compound; symmetry; system; method; remark; result; experiment
chalcopyrite-type zinc silicon phosphide; -; (100) plane strained biaxially by +2%, remaining dimensions unchanged; DD-r2SCANH; -; computed bandgap energy 2.1 eV; unstrained ZnSiP2 (chalcopyrite, I-42d): band gap = 2.07 eV (298 K, pseudodirect, possibly indirect)
Nb2Ta3; C2/m; in the unit cell of Nb2Mo3; r2SCAN; -; "average nearest-neighbor distance 2.751 Å; average Ta-site bond length (8 nearest neighbors) 2.781 Å"; -
MgGa2Se4; I-4; -; SevenNet-0 (machine-learned potential); -; ΔEf -0.8 eV per atom; -
MgZrBi; P4/nmm; -; r2SCAN+SOC; -; cell volume per atom 24 Å3/atom; -
RuS2; P42/mnm; -; r2SCAN; -; cell volume per atom 17 Å3/atom; RuS2 (Pa-3): volume = 14.72 Å³/atom (diffraction)
barium hexafluoronickelate(IV); R-3; -; HSE06; -; computed bandgap energy 4.3 eV; -
CdHg2SnTe4; I-4; -; r2SCAN; -; "D_calc 6.227 g/cc; average nearest-neighbor distance 2.887 Å; a 6.735 Å; length of lattice vector c 13.44 Å; average Sn-site bond length (4 nearest neighbors) 3.081 Å"; -
CsKS2; Imm2; -; rMS-RPBEl; -; computed min. direct gap 2.501 eV; -
RbKCa2Sb2; P4mm; -; PBEsol; -; cell volume per atom 39 Å3/atom; -
ilmenite cadmium metastannate; -; -; PBEsol; -; "shear modulus (VRH average) 45.44 GPa; VRH-averaged elastic modulus E 123.4 GPa; elastic stiffness c11 259.7 GPa; elastic stiffness c12 138.2 GPa; elastic stiffness c13 95.35 GPa"; -
Cd6S5Se; P-3m1; -; MACE-MPA-0 (machine-learned potential); without LO-TO splitting; highest optical phonon frequency at Γ 250 cm⁻¹; -
Hf2SnSSe5; Cm; under uniaxial strain of +3% in the [010] direction; rVV10; -; computed bandgap energy 0.0 eV; -
MgSnTe2; R-3m; at a pressure of 1 GPa; PBEsol; -; cell volume per atom 28 Å3/atom; -
Fr2RbBiH2F4; I4/mmm; -; PBEsol; -; ΔEf -1.7 eV per atom; -
Pb5SnS2Te4; Pm; -2.4% biaxial strain in the (100) plane; PET-OMAD-S (machine-learned potential); -; lowest ω_opt(Γ) (< 0 if imaginary) 29.80 cm⁻¹; -
Ti4WCo3; P4/mmm; -; PET-OMat-S (machine-learned potential); -; ΔEf -0.3 eV per atom; -